First-principles data

Q: What does DFT-LDA give for Fe2P-type Pd2Si (-3% biaxial strain in the (0001) plane)?
A: The unit-cell edge length a is 6.222 Å, the c-axis lattice parameter is 3.600 Å, the mass per unit volume is 9.943 g/cm3, the mean nearest-neighbor separation is 2.386 Å, the min. Si–1NN distance is 2.328 Å and the longest Si–neighbour distance in the first coordination sphere is 2.623 Å.
Experimentally, unstrained Pd2Si (C22, P-62m) has a = 6.48, c = 3.42 Å. Experimentally, unstrained Pd2Si (hexagonal, large cell, P-62m) has a density of 9.46 g/cm³.

Task: estimate the PBE+D3(BJ) result for HfMoSe4 (P-3m1, #164) (+1.5% biaxial strain in the (0001) plane).
Answer: unit-cell edge length a 3.508 Å, c-axis lattice parameter 25.17 Å, mass per unit volume 7.307 g/cm3, mean nearest-neighbor separation 2.617 Å, min. Mo–1NN distance 2.578 Å and longest Mo–neighbour distance in the first coordination sphere 2.582 Å

Q: What does DFT (PBEsol) give for MgZr2O5 (Cmcm)?
A: The unit-cell edge length a is 3.965 Å, the unit-cell edge length b is 10.36 Å, the c-axis lattice parameter is 10.43 Å, the mass per unit volume is 4.450 g/cm3, the mean nearest-neighbor separation is 2.024 Å and the min. Mg–1NN distance is 2.010 Å.

Task: estimate the DFT (PBE) result for SiGe7 (Amm2).
Answer: unit-cell edge length a 4.049 Å, unit-cell edge length b 8.088 Å, c-axis lattice parameter 11.41 Å, mass per unit volume 4.770 g/cm3, mean nearest-neighbor separation 2.459 Å and min. Ge–1NN distance 2.440 Å

Task: estimate the PBE+D3(BJ) result for TiSnTe4 (P2/m, #10) (+2% uniaxial strain along [010]).
Answer: unit-cell edge length a 6.132 Å, unit-cell edge length b 3.906 Å, c-axis lattice parameter 7.247 Å, mass per unit volume 6.482 g/cm3, mean nearest-neighbor separation 2.796 Å and min. Ti–1NN distance 2.745 Å

Q: What does DFT (PBE) give for Mo2ZrN3 (P-3m1, #164) (-2% biaxial strain in the (0001) plane)?
A: The unit-cell edge length a is 2.938 Å, the c-axis lattice parameter is 16.81 Å, the mass per unit volume is 8.591 g/cm3, the mean nearest-neighbor separation is 2.161 Å, the min. N–1NN distance is 2.109 Å and the longest N–neighbour distance in the first coordination sphere is 2.328 Å.

Q: What does DFT-LDA give for Ge9Sn2Si (Cm) (+1.5% uniaxial strain along [001])?
A: The unit-cell edge length a is 7.043 Å, the unit-cell edge length b is 12.15 Å, the c-axis lattice parameter is 7.140 Å, the mass per unit volume is 5.319 g/cm3, the mean nearest-neighbor separation is 2.447 Å and the min. Sn–1NN distance is 2.578 Å.

Q: What does DFT (PBEsol) give for Li2FeCoO4 (R-3m, #166)?
A: The unit-cell edge length a is 2.808 Å, the c-axis lattice parameter is 27.81 Å and the minimum nearest-neighbour distance for Co is 1.906 Å.

Q: What does DFT (PBEsol) give for Bi3Se2S (P-3m1, #164)?
A: The unit-cell edge length a is 4.513 Å, the c-axis lattice parameter is 8.836 Å, the mass per unit volume is 8.703 g/cm3 and the mean nearest-neighbor separation is 2.966 Å.

Q: What does DFT (PBE) give for Be2NiCdAl2 (Pm, #6) (at 12 GPa)?
A: The unit-cell edge length a is 5.356 Å, the unit-cell edge length b is 4.963 Å, the c-axis lattice parameter is 5.983 Å, the mass per unit volume is 5.235 g/cm3, the mean nearest-neighbor separation is 2.257 Å and the mean distance between the cadmium site and the 9 closest atoms is 2.657 Å.

Task: estimate the DFT (PBEsol) result for YSc2N3 (Immm, #71) (-0.5% uniaxial strain along [100]).
Answer: unit-cell edge length a 3.230 Å, unit-cell edge length b 4.630 Å, c-axis lattice parameter 9.775 Å, mass per unit volume 5.016 g/cm3, mean nearest-neighbor separation 2.249 Å and min. Sc–1NN distance 2.219 Å

Q: What does DFT (PBE) give for a two-dimensional crystal of C?
A: The unit-cell edge length a is 2.465 Å, the mean nearest-neighbor separation is 1.423 Å and the vertical distance between the top and bottom atoms is 0.000 Å.

Task: estimate the PBE+D3(BJ) result for NbSSe (P3m1, #156) (+2.4% biaxial strain in the (0001) plane).
Answer: unit-cell edge length a 3.438 Å, c-axis lattice parameter 23.44 Å, mass per unit volume 5.645 g/cm3, mean nearest-neighbor separation 2.534 Å, min. S–1NN distance 2.477 Å and longest S–neighbour distance in the first coordination sphere 2.497 Å

Q: What does DFT (PBEsol) give for scotlandite (PbSO3) (+1% uniaxial strain along [001])?
A: The unit-cell edge length a is 4.472 Å, the unit-cell edge length b is 5.311 Å, the c-axis lattice parameter is 6.366 Å, the mass per unit volume is 6.569 g/cm3, the mean nearest-neighbor separation is 1.749 Å and the min. S–1NN distance is 1.539 Å.
When PbSO3 (P21/m) is measured, a = 4.542, b = 5.333, c = 6.413 Å (single crystal, X-ray diffraction, on the paper's own axes). When unstrained PbSO3 (scotlandite, monoclinic, P21/m) is measured, the density is 6.4 g/cm³ (calculated from X-ray cell).

Q: What does DFT (PBEsol) give for SiO2 (Pccn, #56) (+0.8% biaxial strain in the (100) plane)?
A: The unit-cell edge length a is 4.694 Å, the unit-cell edge length b is 8.158 Å, the c-axis lattice parameter is 8.706 Å, the mass per unit volume is 2.394 g/cm3, the mean nearest-neighbor separation is 1.619 Å and the min. Si–1NN distance is 1.614 Å.
Experimentally, unstrained SiO2 (tridymite, orthorhombic) has a density of 2.27 g/cm³.

Task: estimate the PBE+D3(BJ) result for CdSnS2 (R3m).
Answer: unit-cell edge length a 4.063 Å, c-axis lattice parameter 22.55 Å, mass per unit volume 4.562 g/cm3, mean nearest-neighbor separation 2.547 Å, min. Cd–1NN distance 2.451 Å and longest Cd–neighbour distance in the first coordination sphere 2.451 Å

Task: estimate the DFT (PBEsol) result for GaSbSeTe2 (Imm2, #44).
Answer: unit-cell edge length a 4.132 Å, unit-cell edge length b 5.990 Å, c-axis lattice parameter 21.43 Å, mass per unit volume 6.582 g/cm3, mean nearest-neighbor separation 2.890 Å and min. Ga–1NN distance 2.804 Å

Q: What does DFT (PBEsol) give for LiAgTa2O6 (R3, #146)?
A: The unit-cell edge length a is 5.344 Å, the c-axis lattice parameter is 13.84 Å, the mass per unit volume is 8.334 g/cm3 and the mean nearest-neighbor separation is 1.998 Å.

Q: What does DFT (PBEsol) give for AuBiNb2O6 (Pmm2, #25) (-3% biaxial strain in the (100) plane)?
A: The unit-cell edge length a is 3.753 Å, the unit-cell edge length b is 7.372 Å, the c-axis lattice parameter is 4.512 Å, the mass per unit volume is 9.149 g/cm3, the mean nearest-neighbor separation is 2.046 Å and the min. Au–1NN distance is 2.708 Å.

Q: What does DFT-LDA give for Cu2NbN2Br (P-6m2, #187)?
A: The unit-cell edge length a is 3.079 Å, the c-axis lattice parameter is 9.137 Å, the mass per unit volume is 7.258 g/cm3, the mean nearest-neighbor separation is 2.101 Å, the min. Br–1NN distance is 2.368 Å and the longest Br–neighbour distance in the first coordination sphere is 2.368 Å.

Q: What does PBE+D3(BJ) give for B2NP (Cmm2, #35) (at 4.5 GPa)?
A: The unit-cell edge length a is 2.807 Å, the unit-cell edge length b is 6.386 Å, the c-axis lattice parameter is 4.998 Å, the mass per unit volume is 2.469 g/cm3, the mean nearest-neighbor separation is 1.550 Å and the min. P–1NN distance is 1.766 Å.

Q: What does r²SCAN+rVV10 give for GeSb2S4 (R3m)?
A: The unit-cell edge length a is 3.836 Å, the c-axis lattice parameter is 38.42 Å, the mass per unit volume is 4.522 g/cm3, the mean nearest-neighbor separation is 2.640 Å and the minimum nearest-neighbour distance for Ge is 2.502 Å.

Task: estimate the DFT (PBE) result for Al4As3PO16 (I-4, #82) (-3% uniaxial strain along [001]).
Answer: unit-cell edge length a 7.359 Å, c-axis lattice parameter 14.75 Å, mass per unit volume 2.577 g/cm3, mean nearest-neighbor separation 1.679 Å, min. Al–1NN distance 1.755 Å and longest Al–neighbour distance in the first coordination sphere 1.766 Å

Q: What does DFT (PBE) give for CoAgAlSb (Pmn2_1, #31)?
A: The unit-cell edge length a is 3.881 Å, the unit-cell edge length b is 6.821 Å, the c-axis lattice parameter is 5.202 Å, the mass per unit volume is 7.610 g/cm3 and the mean nearest-neighbor separation is 2.535 Å.